First-principles data

| Compound | Space group | Case | Functional | Result | expt. |
|---|---|---|---|---|---|
| LaOs2P2 | I4/mmm | - | DFT (PBE) | magnetic moment 0.00 μB/atom | - |
| RbF | #221 | - | hybrid DFT (HSE06) | computed smallest direct band-gap energy Eg,dir 8.61 eV | RbF (Fm-3m): band gap = 10.4 eV |
| Lu₈B₁₈O₂₇Cl₂₄ | #143 | - | r2SCAN+rVV10 | density ρ 3.48 g/cc; signed distance to the hull of all other phases (positive above) 42 meV/atom; cohesive energy 5.91 eV atom⁻¹ | - |
| MnBaP₂ | #38 | - | DFT (r2SCAN) | computed energy gap 0.09 eV | - |
| NiZrBC | #129 | - | DFT (r2SCAN) | formation enthalpy -0.70 eV atom⁻¹ | - |
| LiMnNiSi | P-3m1 | - | DFT (r2SCAN) | density ρ 4.46 g/cc; signed distance to the hull of all other phases (positive above) 100 meV/atom; cohesive energy 3.85 eV atom⁻¹; electronic density of states at the Fermi level N(EF) 0.39 per eV per atom | - |
| AgIrP₂O₈ | #2 | - | hybrid DFT (HSE06) | computed energy gap 1.27 eV | - |
| VTaTiB₆ | #187 | - | DFT (r2SCAN) | computed energy gap 0.00 eV | - |
| MoMn₂O₆ | #149 | - | r2SCAN+U | atomic volume 10.9 Å^3/atom | - |
| Cs2SiTe3 | C2/m | - | DFT (PBE) | density ρ 3.76 g/cc; signed distance to the hull of all other phases (positive above) 57 meV/atom; cohesive energy 2.86 eV atom⁻¹ | - |
| Ba2H4P2O6(HPO3) | P1 | no spin | DFT (r2SCAN) | density ρ 3.24 g/cc; cohesive energy 4.77 eV atom⁻¹ | - |
| Al₂S₃ | #141 | non-spin-polarized | DFT (r2SCAN) | atomic volume 18.6 Å^3/atom | - |
| monoclinic BiBa₂SbO₆ | - | - | DFT (PBE) | atomic volume 16.2 Å^3/atom | volume = 15.54 Å³/atom (diffraction) |
| ZnAl2Te4 | Pc | - | r2SCAN+rVV10 | magnetic moment 0.00 μB/atom | - |
| Ni₅Na₁₁O₁₆ | #8 | - | r2SCAN+U | magnetic moment 0.03 μB/atom | - |
| Ni₆Mn₃Ge₄ | #191 | - | DFT (r2SCAN) | density ρ 7.83 g/cc; signed distance to the hull of all other phases (positive above) 184 meV/atom; cohesive energy 4.21 eV atom⁻¹; electronic density of states at the Fermi level N(EF) 0.43 per eV per atom | - |